Simulation summary

Calculations on B20 CoGe [P2₁3, cubic] with GGA-PBE yield an energy of formation of -0.20 eV/atom. Calculations on Si6 V1 W2 [Immm, orthorhombic] with r2SCAN meta-GGA (remark: doubtful: it includes the strain energy of another functional's geometry) yield an energy of formation of -0.34 eV/atom. Calculations on C5 Hf2 Nb4 [C2, monoclinic] with PET-OMat-S (machine-learned potential) yield an energy of formation of -0.74 eV/atom. With GGA-PBE, we obtain for Ba4 Nb1 O12 Ru2 Ta1 [I4/mmm, tetragonal] (remark: doubtful: it includes the strain energy of another functional's geometry) an energy of formation of -2.37 eV/atom. Calculations on Pd4 Sb4 Se3 Te1 [R3, rhombohedral] with PET-MAD-S 1.6 (machine-learned potential) yield an energy of formation of -0.41 eV/atom. With RPBE, we obtain for Ca1 Hf1 Ir1 Zn1 [F-43m, cubic] (remark: doubtful: it includes the strain energy of another functional's geometry) an energy of formation of -0.29 eV/atom. When CsPbI3 (Pnma) is measured, the formation enthalpy is -538.9 kJ/mol (solution calorimetry in DMSO). With PBE+D3(BJ), we obtain for alpha-CsPbI₃ an energy of formation of -1.26 eV/atom. Calculations on Ag1 Se2 Te1 [I4/mmm, tetragonal] with GGA-PBEsol yield an energy of formation of -0.02 eV/atom. With PET-OMAD-S (machine-learned potential), we obtain for Rb2SnBr3I3 [Fmm2] an energy of formation of -1.17 eV/atom. With MACE-MPA-0 (machine-learned potential), we obtain for Ga2PSb [Pm] an energy of formation of -0.25 eV/atom. With r2SCAN meta-GGA, we obtain for Lu1 Pt4 Zr1 [C2/m, monoclinic] (remark: doubtful: it includes the strain energy of another functional's geometry) an energy of formation of -1.02 eV/atom. Calculations on Cd4 Mg1 S4 Te1 [I-4m2, tetragonal] with WC (remark: doubtful: it includes the strain energy of another functional's geometry) yield an energy of formation of -0.72 eV/atom. Calculations on C6 Hf1 Si3 Ti2 [P31m, trigonal] with GGA-PBE yield an energy of formation of -0.13 eV/atom. With PET-OMAD-S (machine-learned potential), we obtain for ordered Nb₀.₇₅Ta₀.₂₅Al₂ [Cm, monoclinic] an energy of formation of -0.32 eV/atom. Experiment gives C1 K1 N1 S1 (Pbcm) a formation enthalpy of -200.16 kJ/mol (298 K). Calculations on C1 K1 N1 S1 [Pbcm, orthorhombic] with GGA-PBEsol yield an energy of formation of -0.42 eV/atom. With GGA-PBE, we obtain for Ga5 Mo2 [P4/mbm, tetragonal] an energy of formation of -0.11 eV/atom. With revPBE, we obtain for Al1 Ga1 P1 Sb1 [P3m1, trigonal] (remark: doubtful: it includes the strain energy of another functional's geometry) an energy of formation of -0.24 eV/atom. With PBE+D3(BJ), we obtain for SrCu2Ge2 [I4/mmm] (remark: doubtful: it includes the strain energy of another functional's geometry) an energy of formation of -0.38 eV/atom. With GGA-PBEsol, we obtain for Co1 Ni1 Si4 [R-3m, rhombohedral] an energy of formation of -0.56 eV/atom. In the lab, CuCl (F-43m) shows a formation enthalpy of -137.2 kJ/mol, or -0.711 eV/atom. With DFT-LDA, we obtain for wurtzite CuCl an energy of formation of -0.56 eV/atom. With vdW-DF2, we obtain for Ge1 Si1 Ti1 [C2/c, monoclinic] (remark: doubtful: it includes the strain energy of another functional's geometry) an energy of formation of -0.01 eV/atom. With GGA-PBEsol, we obtain for As2 In3 P1 [Imm2, orthorhombic] (remark: doubtful: it includes the strain energy of another functional's geometry) an energy of formation of -0.19 eV/atom. Calculations on Zr2PtNi [Amm2] with PET-OMat-S (machine-learned potential) yield an energy of formation of -0.78 eV/atom. Calculations on MoNi4 [I4/m] with GGA-PBEsol (remark: doubtful: it includes the strain energy of another functional's geometry) yield an energy of formation of -0.08 eV/atom.